First-principles data

At the DFT-LDA level, trigonal InGa5AsSb5 (space group P3m1) shows a calculated band-gap energy of 0.0 eV.

According to GLLB-SC, MgV2O6 (space group C2/m) has a calculated band-gap energy of 4.2 eV.

At the r2SCAN0 level, YIn2AlN4 (space group P4/mmm) shows a calculated band-gap energy of 2.1 eV.

According to DFT (PBEsol), orthorhombic SnPtO4 (space group Cmmm) ((100) plane strained biaxially by -1.5%) has a calculated band-gap energy of 0.0 eV.

According to hybrid DFT (HSE06), orthorhombic Ti5C2N3 (space group Immm) ((001) plane strained biaxially by -1.5%) has a calculated band-gap energy of 0.0 eV.

At the DSH level, tetragonal NaBaAgHfS4 (space group I-4) shows a calculated band-gap energy of 3.6 eV.

According to sX-LDA, trigonal Pb2ZnO3 (space group P-3m1) has a calculated band-gap energy of 0.4 eV.

At the evGW0@r2SCAN level, trigonal Hf2TiSiC4 (space group P3m1) (P3m1 configuration, 20% heteroatomic pairs) shows a calculated band-gap energy of 1.3 eV.

At the HISS level, VNi3 (space group P63/mmc) shows a calculated band-gap energy of 0.0 eV.

At the rVV10 level, triclinic C14H4S12 (space group P-1) (uniaxially strained by +3% along [010], zero transverse strain) shows a calculated band-gap energy of 1.0 eV.

According to DFT (PBEsol), tetragonal Ca (space group I4/mmm) has a calculated band-gap energy of 0.0 eV. As measured, Ca (phase not stated) has a band gap of 0 eV (metallic, no gap).

According to hybrid DFT (HSE06), In2AlGaSe4 (space group P1) (+0.8% biaxial strain in the (010) plane) has a calculated band-gap energy of 0.7 eV.

According to hybrid DFT (HSE06), tetragonal Ti3Fe2Pt (space group P4/mmm) has a calculated band-gap energy of 0.0 eV.

According to DFT (PBEsol), orthorhombic ScZr5Co6 (space group Immm) (non-spin-polarized) has a calculated band-gap energy of 0.0 eV.

According to AM05, tetragonal PtV (space group P4/mmm) (lattice fixed to that of PtMn) has a calculated band-gap energy of 0.0 eV.

At the DFT-LDA level, orthorhombic In2GeS (space group Pmn21) shows a calculated band-gap energy of 0.0 eV.

At the r2SCAN+rVV10 level, orthorhombic Mg6RhPt5 (space group Cmmm) shows a calculated band-gap energy of 0.0 eV.

According to DFT (PBEsol), CeRhIn (space group P-62m) (+1.5% biaxial strain in the (0001) plane) has a calculated band-gap energy of 0.0 eV.

At the CAM-B3LYP level, trigonal Hg3Be5S7Se (space group P3m1) (+2.4% equibiaxial strain in (10-10), other strain components zero) shows a calculated band-gap energy of 3.9 eV.

At the hybrid DFT (HSE06) level, tetragonal Ti2Ge (space group I4/mcm) shows a calculated band-gap energy of 0.0 eV.

At the HSE06+D3 level, monoclinic C8H4N2Se2 (space group P21/c) shows a calculated band-gap energy of 3.7 eV.

At the hybrid DFT (HSE06) level, MgCd7S4Se4 (space group P3m1) shows a calculated band-gap energy of 1.7 eV.

At the BEEF-vdW level, triclinic Ge4Zn2O4Br3Cl (space group P1) (at 2 GPa) shows a calculated band-gap energy of 2.5 eV.

According to rev-vdW-DF2, hexagonal TaMo3Se8 (space group P-6m2) ((0001) plane strained biaxially by -0.8%) has a calculated band-gap energy of 0.0 eV.

According to r2SCAN+rVV10, TaWIrRh5 (space group Amm2) has a calculated band-gap energy of 0.0 eV.

According to hybrid DFT (HSE06), Y2CS (space group R-3m) has a calculated band-gap energy of 0.5 eV.

According to hybrid DFT (HSE06), hexagonal PtAg5 (space group P-62m) has a calculated band-gap energy of 0.0 eV.

According to SOGGA11, hexagonal Pd3InSn2 (space group P-6m2) (at 2 GPa) has a calculated band-gap energy of 0.0 eV.

According to WC, tetragonal TaP (space group I41md) (-0.8% uniaxial strain parallel to [110]) has a calculated band-gap energy of 0.0 eV. Experiment gives unstrained TaP (I41md) a band gap of 0 eV (metallic, no gap).

According to HSE06+D3, tetragonal CTe2 (space group P42/mnm) has a calculated band-gap energy of 1.7 eV.

At the WC level, orthorhombic AgAl (space group Cmmm) shows a calculated band-gap energy of 0.0 eV.

At the hybrid DFT (HSE06) level, CuS2F (space group C2221) shows a calculated band-gap energy of 0.0 eV.